DFT results

AcTeBr in Pnma, gap: HSE06, wavelength: 589, thickness: 500
functional: r2SCAN+D4 with independent particles and HSE06's gap
independent-particle electronic dielectric constant: 6.50

Ba3AgZnP3 in P21/m
functional: r2SCAN+rVV10
enthalpy of formation: -1.02 eV/atom

Be$_7$Ni$_2$Hf$_3$ in R$\bar{3}$m
functional: r2SCAN
ρ$_{calc}$: 8.36 g/cm³
E$_{compound}$ − E$_{competing}$ phases: 96 meV/atom
cohesive energy of the solid: 4.83 eV/atom
DOS(E$_F$): 0.61 per eV per atom

Ca$_2$Cs$_2$TeO$_6$ in C2/m
functional: HSE06
calculated energy band gap: 4.40 eV

ordered K$_{0.5}$Na$_{0.5}$Se in P6$_3$/mmc
functional: r2SCAN+rVV10
V/N: 29.7 Å^3/atom

2H-LiNbS2 in P63/mmc
functional: r2SCAN+rVV10
V/N: 15.7 Å^3/atom
expt.: volume 15.49 Å³/atom (diffraction)

CrB2 in P63/mmc
functional: r2SCAN
shear modulus μ: 234.8 GPa
elastic modulus (E): 550 GPa
expt.: CrB2 (P6/mmm): shear modulus 175 GPa (single crystal, 300 K, rectangular parallelepiped resonance), Young's modulus 540 GPa

BeNi$_2$V in Fm$\bar{3}$m, spin polarisation off
functional: r2SCAN
V/N: 10.5 Å^3/atom

half-Heusler MgLiSb
functional: PBE
enthalpy of formation: -0.57 eV/atom

LiAlS$_2$O$_8$ in C2/m
functional: G0W0@r2SCAN
calculated E$_g$,dir − E$_g$ (G0W0, no excitonic effects): 0.25 eV

CuBaF$_4$ in Cmc2$_1$
functional: PBE
magnetic moment: 0.00 μ_B/atom

Ti2Nb7Ga in P4/mmm
functional: PBE
ρ$_{calc}$: 7.70 g/cm³
E$_{compound}$ − E$_{competing}$ phases: 15 meV/atom
cohesive energy of the solid: 6.33 eV/atom
DOS(E$_F$): 1.33 per eV per atom

TiSr$_2$O$_4$ in P2$_1$/c
functional: r2SCAN
ion-clamped dielectric constant (r²SCAN): 3.46
expt.: TiSr2O4 (I4/mmm): electronic permittivity 4.5 (powder, infrared reflectivity fit)

K2Cd(N3)4 in I-4
functional: r2SCAN
ion-clamped dielectric constant (r²SCAN): 2.60

SrBaPBr in R3m
functional: r2SCAN
calculated smallest direct gap: 1.72 eV

MoP$_4$ in C2/c
functional: r2SCAN+rVV10
magnetic moment: 0.00 μ_B/atom

Co$_2$KF$_7$ in C2/m
functional: r2SCAN+U
calculated energy band gap: 2.67 eV

Hf$_2$Sc$_2$B$_5$C in P$\bar{3}$m1
functional: r2SCAN
ρ$_{calc}$: 7.55 g/cm³
E$_{compound}$ − E$_{competing}$ phases: 26 meV/atom
cohesive energy of the solid: 6.87 eV/atom
DOS(E$_F$): 0.27 per eV per atom

rock-salt CsH in Fm-3m
functional: PBE
enthalpy of formation: -0.16 eV/atom
expt.: formation enthalpy -54.21 kJ/mol (powder, tabulated standard enthalpy of formation)

Ni3Bi2S2 in Cmcm, no spin
functional: r2SCAN
ρ$_{calc}$: 8.48 g/cm³
cohesive energy of the solid: 3.79 eV/atom
DOS(E$_F$): 0.39 per eV per atom
expt.: Ni3Bi2S2 (parkerite, Pmc21): density 8.4 g/cm³

RuTiFeO$_6$ in Cmmm
functional: r2SCAN+U
maximum atomic magnetic moment μ$_{max}$: 3.92 μB
volume magnetization μ$_{0M}$: 0.25 T

La2H3Se in P-3m1
functional: r2SCAN
V/N: 16.7 Å^3/atom

Sn$_4$IrMg in I4/mcm
functional: r2SCAN
enthalpy of formation: -0.14 eV/atom

InBr in Cmcm
functional: G0W0 with the Wannier-Mott model (from r2SCAN)
remark: with the Wannier-Mott model standing in for that equation, estimated for the indirect exciton, with the direct one at 2.21 eV
calculated optical energy gap from BSE on top of G0W0: 1.79 eV
expt.: band gap 2.13 eV (single crystal, 2 K, wavelength-modulated absorption)